Computed values

wurtzite GaP (space group P63mc)
functional: PBEsol
volume: 20.1 Å³ per atom
observed: GaP (F-43m): volume 20.24 Å³/atom (diffraction)

GaGeTe (space group C2/m, No. 12)
functional: r²SCAN+rVV10
volume: 27.7 Å³ per atom